{"compound": "ordered W0.5Mo0.5O3", "space_group": "Pm", "system": "(001) in-plane biaxial strain of -1.5%", "method": "rVV10", "cell volume per atom [Å3/atom]": 12.8}
{"compound": "ordered In2Sn0.5Si0.5O5", "space_group": "Amm2", "method": "DFT-LDA", "cell volume per atom [Å3/atom]": 13.0}
{"compound": "1T-PtTe2", "system": "under uniaxial strain of +3% in the [0001] direction", "method": "r2SCAN+D3(BJ)", "cell volume per atom [Å3/atom]": 25.3, "experiment": "unstrained PtTe2 (P-3m1): volume 24.43 Å³/atom (diffraction)"}
{"compound": "HfSiN2O", "space_group": "P21", "method": "LDA+U", "cell volume per atom [Å3/atom]": 15.2}